[an estimate of Ce³⁺'s light (PBEsol ΔSCF and a learned potential's force constants, scaled to measurement)] Ca2P2Se6 (P21/c, No. 14): predicted energy of the 5d–4f luminescence of Ce³⁺ = 2.42 eV
[an estimate of Ce³⁺'s light (PBEsol ΔSCF and a learned potential's force constants, scaled to measurement)] Sr3AlO4F (I4/mcm, No. 140): predicted energy of the 5d–4f luminescence of Ce³⁺ = 3.11 eV
[an estimate of Ce³⁺'s light (PBEsol ΔSCF and a learned potential's force constants, scaled to measurement)] CaSiN2 (P212121, No. 19): predicted energy of the 5d–4f luminescence of Ce³⁺ = 2.34 eV